{"compound": "SnSSe", "system": "sheet, +6% biaxial strain in its plane", "method": "PBE", "CBM effective mass [m_e]": 0.42}
{"compound": "rhombohedral BaAu4Sb2", "space_group": "R-3m, rhombohedral", "method": "r2SCAN", "remark": "doubtful: it includes the strain energy of another functional's geometry", "ΔH_f [eV per atom]": -0.39}
{"compound": "HfTiO4", "space_group": "P21212", "system": "-1% biaxial strain in the (001) plane", "method": "PBE", "remark": "doubtful", "CBM effective mass [m_e]": 4.52}
{"compound": "hexagonal VB2", "space_group": "P63/mmc, hexagonal", "method": "PBE", "volume per atom [Å^3/atom]": 8.4, "measured": "VB2 (P6/mmm): volume = 7.82 Å³/atom (diffraction)"}
{"compound": "ordered Bi2S1.5Te1.5", "system": "2D slab", "method": "HSE06", "E_vac − E_CBM [eV]": 4.78}
{"compound": "tetragonal Li2PdH4", "space_group": "I4/mmm, tetragonal", "method": "PBE", "single-crystal elastic constant C13 [GPa]": 3.94, "single-crystal elastic constant C33 [GPa]": 65.00, "single-crystal elastic constant C44 [GPa]": 4.19, "ν_H": 0.303}
{"compound": "InB2P3", "space_group": "Cmcm", "method": "rev-vdW-DF2", "crystal density [g/cm^3]": 3.383, "mean nearest-neighbor separation [Å]": 1.948, "unit-cell parameter a [Å]": 3.417, "b lattice parameter [Å]": 19.08, "unit cell dimension c [Å]": 6.908, "avg. NN distance at the In site (3 neighbors) [Å]": 2.398}
{"compound": "orthorhombic ordered In0.75Ga0.25", "space_group": "Cmmm, orthorhombic", "method": "r2SCAN", "electronic density of states near the Fermi level (within about 0.2 eV) [states/eV per atom]": 0.414}
{"compound": "hexagonal NaRu3Si2", "space_group": "P6/mmm, hexagonal", "method": "PW91", "electronic density of states near the Fermi level (within about 0.2 eV) [states/eV per atom]": 0.959, "DOS spin polarization near E_F [%]": -7.28, "highest spin moment of any atom [μB]": 0.484}
{"compound": "ferroelectric NaNO2", "method": "HSE06@PBE", "computed E_g^dir [eV]": 4.577, "measured": "optical gap = 3.14 eV (293.15 K, optical absorption edge)"}
{"compound": "pre-perovskite PbTiO3", "space_group": "I4/m, tetragonal", "system": "+3.6% (001) biaxial strain, out-of-plane dimension fixed", "method": "r2SCAN", "mean nearest-neighbor separation [Å]": 1.925, "min. Ti–1NN distance [Å]": 1.787, "longest Ti bond length in the first coordination shell [Å]": 1.963}
{"compound": "orthorhombic Cu3Al5", "space_group": "Pmm2, orthorhombic", "system": "uniaxial ε_[001] = -2.25%, ε_⊥ = 0", "method": "EAM (force field)", "E(ε) − E(0) [meV/atom]": 6.361, "uniaxial stress σ (positive in tension) [GPa]": -6.806}